First-principles data

titanium monosilicide [P2₁3]; PBEsol+SOC; computed band gap: 0.0 eV; vs lab value: TiSi (Pnma): band gap = 0 eV (metallic, no gap)
Chevrel-phase Mo₃Te₄, ε = +2% along [0001], all other strain components zero; hybrid DFT (HSE06); computed band gap: 0.0 eV; vs lab value: unstrained Mo3Te4 (hR15, R-3): band gap = 0 eV (a metal, no gap)
C₆H₈N₂O₂ [P2₁/c], at 3 gigapascals; r²SCAN+D3(BJ); computed band gap: 2.2 eV
Sc₃Ga₂Al₂N₇ [R3m], at the lattice parameters of Sc₃In₂Al₂N₇; vdW-DF2; computed band gap: 0.9 eV
V₁₀Cr [C2/m]; DFT (PBEsol); computed band gap: 0.0 eV
URhAl [P6̄2m], ε = +2.25% along [0001], all other strain components zero; HISS; computed band gap: 0.0 eV; vs lab value: unstrained URhAl (P-62m): band gap = 0 eV (a metal, no gap)
C6H4F8N2O6 [P-1], -0.8% biaxial strain in the (100) plane; HSE06+D3; computed band gap: 6.3 eV
Ge₄Zn₂O₄Br₃Cl [P1]; evGW0@r²SCAN; computed band gap: 3.7 eV
ScNbMnFe [P4₂/mmc], ε_biax = +4.5% in the (001) plane, all other strains zero; PBEsol+DMFT; computed band gap: 0.0 eV
Ca4Bi2O [I4/mmm], +4.5% biaxial strain in the (100) plane, other dimensions held; DFT (r2SCAN); computed band gap: 1.1 eV
CuNbS₃ [R3̄]; evGW0@r²SCAN; computed band gap: 0.5 eV
BeSiSb₂ [Pmm2]; hybrid DFT (HSE06); computed band gap: 0.4 eV